DFT results

CaMg2Bi2 [P-3m1, trigonal], temperature: 300, grain: 50 by Boltzmann equation in PET-MAD, on a structure that the potential relaxed and DFT didn't => share of the lattice thermal conductivity that is tunnelling between modes at 300 K by the Boltzmann equation in a learned potential 1.07 %, share of the heat-carrying phonons' scattering that is by four-phonon collisions at 300 K by the Boltzmann equation in a learned potential 14.0 %, free path beyond which half of the heat is carried at 300 K by the Boltzmann equation in a learned potential 56.5 nm, lattice thermal conductivity along a at 300 K by the Boltzmann equation in a learned potential 3.96 W/(m K), lattice thermal conductivity along b at 300 K by the Boltzmann equation in a learned potential 3.96 W/(m K), lattice thermal conductivity along c at 300 K by the Boltzmann equation in a learned potential 4.02 W/(m K); vs observed: thermal conductivity = 2.9 W/(m K) (polycrystal, 302 K, less the electrons' part), thermal conductivity = 2.91 W/(m K) (polycrystal, 295 K, less the electrons' part, measured total less Wiedemann-Franz electronic part)
HfS [P6_3/mmc, hexagonal] by rev-vdW-DF2 => volume 17.1 Å³ per atom
orthorhombic Bi4Ti3O12 [Aea2, orthorhombic] by r2SCAN with the gap of HSE06, with independent particles => film's extinction coefficient k at 248 nm 0.51, film's refractive index n at 248 nm 3.34
Y2CF2 [P-3m1], temperature: 300 by HSE06 => lattice thermal conductivity in its best direction at 300 K by the Boltzmann equation in HSE06 8.00 W/(m K), mean lattice thermal conductivity with one isotope of each element at 300 K by the Boltzmann equation in HSE06 6.70 W/(m K), share of the heat-carrying phonons' scattering that is by four-phonon collisions at 300 K by the Boltzmann equation in HSE06 8.8 %, free path beyond which half of the heat is carried at 300 K by the Boltzmann equation in HSE06 15.4 nm, lattice thermal conductivity along a at 300 K by the Boltzmann equation in HSE06 8.00 W/(m K), lattice thermal conductivity along b at 300 K by the Boltzmann equation in HSE06 8.00 W/(m K)
FePt2SbO8 [Imm2, orthorhombic] by r2SCAN+U => volume 11.0 Å³ per atom
Ta2W3Si10 [I4/mmm, tetragonal] by Meep, on r2SCAN => wire-grid extinction ratio at 365 nm 64.2 dB, wire-grid transmittance at 365 nm 57 %
ReF4 [I4/mmm, tetragonal] by optB86b-vdW => magnetic moment 0.00 μB per atom
K2ReN3 [Cmcm, orthorhombic] by DD-r2SCANH with spin-orbit coupling => excess of the least direct gap over the band gap by DD-r2SCANH 0.11 eV
Sr2RhCd(110) surface [Fm-3m, cubic] by r²SCAN => surface energy 0.29 J/m²
RbTaO3 [R3m, rhombohedral] by HSE06 => calculated band gap 3.89 eV
Cd2Zn3In2Ga3As5S5 [Pmm2, orthorhombic] by r²SCAN => density 4.96 g/cm³, cohesive energy 3.09 eV/atom
Ge2SiAs3 [C2/m, monoclinic], NSP calculation by r²SCAN => volume 27.6 Å³ per atom
Hf2Sb3 [P4/nmm, tetragonal], start: r²SCAN by G₀W₀@r2SCAN => lifetime of electrons at 2 eV by G0W0 10.0 fs, inelastic mean free path of electrons at 2 eV by G0W0 3.2 nm, lifetime of holes at 2 eV by G0W0 9.9 fs, inelastic mean free path of holes at 2 eV by G0W0 3.5 nm, inelastic mean free path of electrons at 5 eV by G0W0 0.7 nm
LiMg7HgAu3Al4O16 [P2/m, monoclinic], NSP calculation by r2SCAN+rVV10 => volume 10.2 Å³ per atom
W2Mo2C3 [P6_3/mmc, hexagonal] by PBEsol => bulk modulus 349 GPa
YCuPO [P4/nmm, tetragonal] by r²SCAN => density 5.42 g/cm³, energy above competing phases 49 meV/atom, cohesive energy 5.50 eV/atom, states at Fermi level 0.34 per eV per atom
Th3P4-type Th3Sb4 by r2SCANh => calculated least direct gap 0.76 eV, density 9.32 g/cm³, energy above competing phases -104 meV/atom
LaZn3AlTi3O12 [R-3] by HSE06 (remark: without LO-TO splitting) => highest zone-center phonon 770 cm⁻¹
NbWTc2 [Fm-3m, cubic] by r²SCAN => bulk modulus 287 GPa
MoO3 [P2_1, monoclinic], wavelength: 355, thickness: 2000, diameter: 50, bias: 3, gap: HSE06, bands: semilocal, shift: 0.29 by AMSET (on r2SCAN's bands) (remark: with an input set by hand) => mobility of electrons in the photodiode 56.3 cm²/(V s), mobility of holes in the photodiode 7.8 cm²/(V s)
FePtO3 [R-3, rhombohedral] by r2SCAN+U (remark: the magnetic order is undecided) => largest atomic moment 3.43 μB, magnetisation 0.84 T, lead of parallel spins over the best other order 0.1 meV per magnetic atom
ScGa2Al [P4/mmm, tetragonal] by r²SCAN => volume 16.8 Å³ per atom
PbGe3Te4 [R3m] by r2SCAN+rVV10 => formation energy -0.11 eV per atom
Sn2GeTe3 [P3m1, trigonal], temperature: 600, bands: hse06, carriers: electrons, doping: 19 by strained cells' levels (r2SCAN, without spin-orbit coupling) => electrons' deformation potential 2.7 eV
SbSF [P2_1/c, monoclinic] by r2SCAN+rVV10 => formation energy -1.26 eV per atom
CuAuGaAlTe4 [I-4], temperature: 600, bands: hse06, carriers: holes, doping: 19 by perturbation theory (r2SCAN) => electronic permittivity, as AMSET was given it 11.2
Cu2ZnIn2S5 [Cm, monoclinic] by HSE06 => volume 21.2 Å³ per atom
BeAlAsTe [R3m, rhombohedral] by r²SCAN => density 4.33 g/cm³, cohesive energy 3.66 eV/atom
CoAl6 [Cmcm, orthorhombic] by r²SCAN => calculated band gap 0.00 eV
CsIn2SbAs [Pmmn, orthorhombic] by r2SCAN+rVV10 => volume 33.8 Å³ per atom
TlAlP2 [I-42d, tetragonal] by r²SCAN => bulk modulus 72 GPa
Mn4Ni3As4 [P-43m], (211) surface by r²SCAN => surface energy 1.33 J/m²